Simulation summary

[DFT-PBEsol] CaCdSn [P63mc]: density of electronic states g(E) within roughly 0.2 eV on either side of the Fermi level = 0.124 states/eV per atom
[DFT-PBEsol] stannite BeCu2Se4Sn [I-42m] (remark: doubtful): average lattice thermal conductivity at 300 K = 7.644 W/mK, lattice thermal conductivity κ⊥ (normal to c) at 300 K = 8.110 W/mK, isotropic average of the lattice thermal conductivity tensor at 300 K in the absence of isotopic disorder = 7.826 W/mK
[r2SCAN50] AuCrS2 (gold chromium sulfide) [R-3m], under biaxial strain of +2% in the (10-10) plane: volume per atom = 20 Å3/atom [expt.: unstrained AuCrS2 (R3m): volume 18.78 Å³/atom (diffraction)]
[SevenNet-l3i5 (machine-learned potential)] L1₂-ordered AgPt3, under biaxial strain of +1.6% in the (001) plane: volume per atom = 16 Å3/atom [expt.: unstrained AgPt3 (Pm-3m): volume 14.83 Å³/atom (diffraction)]
[DFT (LDA)] TiSi2C3 [P63mc], +3% uniaxial strain along [0001]: theoretical lowest direct bandgap = 1.376 eV
[DFT-r2SCAN] α-Ta2C [P-3m1]: length of lattice vector a = 3.111 Å, lattice constant c = 4.942 Å, crystallographic density Dx = 14.99 g/cm³, average nearest-neighbor distance = 2.189 Å, minimum first-shell distance around C = 2.189 Å, distance from C to its farthest first-shell neighbor = 2.189 Å [expt.: a = 3.091 Å (α, hexagonal), density 15.1 g/cm³ (298 K)]
[DFT-r2SCAN] Li2YLuS4 (lithium yttrium lutetium sulfide) [I-4m2]: crystallographic density Dx = 4.206 g/cm³, average nearest-neighbor distance = 2.679 Å, length of lattice vector a = 5.375 Å, lattice constant c = 11.09 Å, mean bond length at the Lu site for 6-fold coordination = 2.679 Å, mean bond length at the Y site for 6-fold coordination = 2.702 Å
[SevenNet-l3i5 (machine-learned potential)] VAu3 intermetallic [Pm-3m]: K0 = 117 GPa